Computed values

Crystal, Symmetry, System, Functional, Remark, Result, experiment
Na, Im-3m, -2.25% biaxial strain in the (111) plane, GGA-PBEsol, -, e-ph resistivity at room temperature (I ∥ ab) 3.206 μΩ cm; phonon-limited resistivity along the c axis at room temperature 3.492 μΩ cm; λep 0.183; 300 K electron mean free path 41.52 nm, "unstrained Na (Im-3m): resistivity = 4.3 μΩ cm (273 K), resistivity = 4.2 μΩ cm (DC), electron–phonon coupling constant = 0.16 (empirical, from tunnelling, Tc and specific heat)"
La2SbTe, R3m, -, r²SCAN, -, e-ph resistivity at room temperature (I ∥ ab) 55.72 μΩ cm; phonon-limited resistivity along the c axis at room temperature 120.5 μΩ cm; λep 0.374; 300 K electron mean free path 4.042 nm, -
Ti₃ZnAl₃Si₂, "P6̄2m, hexagonal", -, r²SCAN, doubtful, e-ph resistivity at room temperature (I ∥ ab) 117.3 μΩ cm; phonon-limited resistivity along the c axis at room temperature 146.0 μΩ cm; λep 0.543; 300 K electron mean free path 2.741 nm, -
Rh₂Cu, "I4/mmm, tetragonal", on the lattice of Au2Cu, GGA-PBEsol, -, e-ph resistivity at room temperature (I ∥ ab) 25.41 μΩ cm; phonon-limited resistivity along the c axis at room temperature 31.63 μΩ cm; λep 0.574; 300 K electron mean free path 2.909 nm, -
AlB2-type ZrB2, P6/mmm, -, r²SCAN, -, e-ph resistivity at room temperature (I ∥ ab) 4.866 μΩ cm; λep 0.126; 300 K electron mean free path 46.83 nm, "resistivity = 9.2 μΩ cm (AlB2 type, 293 K)"
Ti₂TaNb₃, "P3m1, trigonal", on the lattice of Ti2TaW3, r²SCAN, -, e-ph resistivity at room temperature (I ∥ ab) 62.15 μΩ cm; phonon-limited resistivity along the c axis at room temperature 35.02 μΩ cm; λep 1.278; 300 K electron mean free path 1.811 nm, -
Sr2Al3Ge, R-3m, -, r²SCAN, -, e-ph resistivity at room temperature (I ∥ ab) 28.05 μΩ cm; phonon-limited resistivity along the c axis at room temperature 37.13 μΩ cm; 300 K electron mean free path 6.530 nm, -
BaMgAu₂Zn₂, "P3̄m1, trigonal", on the lattice of BaMgAu2Al2, r²SCAN, -, e-ph resistivity at room temperature (I ∥ ab) 15.79 μΩ cm; λep 0.602; 300 K electron mean free path 6.012 nm, -
Mg₅InZn, "P4/mmm, tetragonal", -, r²SCAN, -, e-ph resistivity at room temperature (I ∥ ab) 7.213 μΩ cm; phonon-limited resistivity along the c axis at room temperature 6.282 μΩ cm; λep 0.343; 300 K electron mean free path 16.75 nm, -
Ti₂HfSb, "P4/mmm, tetragonal", -, r²SCAN, -, e-ph resistivity at room temperature (I ∥ ab) 79.69 μΩ cm; phonon-limited resistivity along the c axis at room temperature 49.82 μΩ cm; λep 0.618; 300 K electron mean free path 2.429 nm, -
Ti₂P, "P6̄2m, hexagonal", -, r²SCAN, -, e-ph resistivity at room temperature (I ∥ ab) 150.4 μΩ cm; phonon-limited resistivity along the c axis at room temperature 232.0 μΩ cm; λep 0.794; 300 K electron mean free path 1.728 nm, -
ZrTaIr₆, "P4/mmm, tetragonal", -, r²SCAN, -, e-ph resistivity at room temperature (I ∥ ab) 9.612 μΩ cm; phonon-limited resistivity along the c axis at room temperature 9.267 μΩ cm; λep 0.261; 300 K electron mean free path 13.78 nm, -
Zr₃MoRh₂, "P4/mmm, tetragonal", -, r²SCAN, -, e-ph resistivity at room temperature (I ∥ ab) 22.41 μΩ cm; phonon-limited resistivity along the c axis at room temperature 31.29 μΩ cm; λep 0.486; 300 K electron mean free path 6.778 nm, -
Zr₃N, "P6₃22, hexagonal", -, GGA-PBEsol, -, e-ph resistivity at room temperature (I ∥ ab) 57.63 μΩ cm; phonon-limited resistivity along the c axis at room temperature 42.93 μΩ cm; λep 0.274; 300 K electron mean free path 6.032 nm, -
312 MAX phase Ti₃C₂Ge, -, -, GGA-PBEsol, -, e-ph resistivity at room temperature (I ∥ ab) 13.90 μΩ cm; phonon-limited resistivity along the c axis at room temperature 19.36 μΩ cm; λep 0.247; 300 K electron mean free path 11.06 nm, "resistivity = 28 μΩ cm (312 MAX phase, 300 K), resistivity = 26 μΩ cm (295 K)"
Ta₃B₂, "P4/mbm, tetragonal", -, GGA-PBEsol, -, e-ph resistivity at room temperature (I ∥ ab) 10.59 μΩ cm; phonon-limited resistivity along the c axis at room temperature 6.257 μΩ cm; λep 0.196; 300 K electron mean free path 17.97 nm, -
BaAuIn₂Ge, "I4mm, tetragonal", -, r²SCAN, -, e-ph resistivity at room temperature (I ∥ ab) 17.23 μΩ cm; phonon-limited resistivity along the c axis at room temperature 60.40 μΩ cm; λep 0.373; 300 K electron mean free path 10.44 nm, -
Y₂Ni₂Te, "P6̄m2, hexagonal", -, r²SCAN, -, e-ph resistivity at room temperature (I ∥ ab) 63.27 μΩ cm; phonon-limited resistivity along the c axis at room temperature 425.8 μΩ cm; λep 0.552; 300 K electron mean free path 2.093 nm, -
Y2HfC3, I4/mmm, -, r²SCAN, -, e-ph resistivity at room temperature (I ∥ ab) 16.24 μΩ cm; phonon-limited resistivity along the c axis at room temperature 21.82 μΩ cm; λep 0.615; 300 K electron mean free path 5.338 nm, -
MgHf₂Zr, "P4mm, tetragonal", -, r²SCAN, -, e-ph resistivity at room temperature (I ∥ ab) 43.05 μΩ cm; phonon-limited resistivity along the c axis at room temperature 75.08 μΩ cm; λep 0.646; 300 K electron mean free path 3.434 nm, -
Ba₄SbAs, "P4/mmm, tetragonal", -, r²SCAN, -, e-ph resistivity at room temperature (I ∥ ab) 66.86 μΩ cm; phonon-limited resistivity along the c axis at room temperature 62.43 μΩ cm; λep 0.285; 300 K electron mean free path 6.072 nm, -
SrZrCu₂Zn₂, "P3̄m1, trigonal", on the lattice of SrZrPt2Zn2, GGA-PBEsol, -, e-ph resistivity at room temperature (I ∥ ab) 23.93 μΩ cm; phonon-limited resistivity along the c axis at room temperature 161.5 μΩ cm; λep 0.476; 300 K electron mean free path 4.579 nm, -
BaCaZn, "I4mm, tetragonal", -, r²SCAN, -, e-ph resistivity at room temperature (I ∥ ab) 55.20 μΩ cm; phonon-limited resistivity along the c axis at room temperature 46.63 μΩ cm; λep 0.548; 300 K electron mean free path 4.326 nm, -
PtPd2, P-3m1, -, GGA-PBEsol, -, e-ph resistivity at room temperature (I ∥ ab) 8.713 μΩ cm; phonon-limited resistivity along the c axis at room temperature 8.705 μΩ cm; λep 0.355; 300 K electron mean free path 6.928 nm, -